Calculated properties

Crystal & Symmetry & System & Functional & Result & observed \\
\hline
S$_{9}$Se$_{4}$Ta$_{7}$ & R3 & - & r²SCAN+rVV10 & calculated band gap 0.00 eV & - \\
Ag$_{3}$O$_{4}$Si & R3c & - & r²SCAN, harmonic & frequency of the lowest-lying optic mode at the Brillouin-zone centre (r²SCAN, imaginary taken as negative) 38 cm⁻¹; r2SCAN frequency of the highest-lying Γ phonon before the LO-TO correction 862 cm⁻¹; lowest r2SCAN phonon frequency at zone-boundary points q = G/2 (negative if imaginary) 32 cm⁻¹; phonon ω$_{min}$ (r2SCAN, negative if imaginary, else 0) 0 cm⁻¹; maximum phonon energy ħω_max (r²SCAN) 862 cm⁻¹; mean vibrational frequency from the r²SCAN functional 313 cm⁻¹ & - \\
RhSSb & Pca2$_{1}$ & - & r²SCAN+rVV10 & volume per atom 18.5 Å³/atom & - \\
PaAs & Fm-3m & - & GGA-PBEsol & calculated band gap 0.00 eV & - \\
Co3Ni2CuTe2 & P3m1 & (0001) surface & r²SCAN & surface energy σ 0.06 J/m2 & - \\
MnP-type IrSi & Pnma & (010) surface & r²SCAN & E$_{vac}$ − E$_{F}$ 4.93 eV & IrSi (Pnma): work function = 5.08 eV (photoemission in UHV) \\
Br$_{3}$Ti & Fddd & - & r²SCAN+rVV10 & volume per atom 28.0 Å³/atom & Br3Ti (R-3): volume = 28.21 Å³/atom (diffraction) \\
LiSi$_{8}$Y$_{7}$ & Pmmn & - & r²SCAN & formation enthalpy -0.80 eV atom⁻¹ & - \\